DFT results

| compound | system | functional | volume per atom [A^3/atom] | observed |
|---|---|---|---|---|
| wurtzite-stannite CZSiS | -0.75% uniaxial deformation along [001] | r2SCAN meta-GGA | 18 | unstrained Cu2ZnSiS4 (Pmn21): volume = 18.26 Å³/atom (296 K, diffraction) |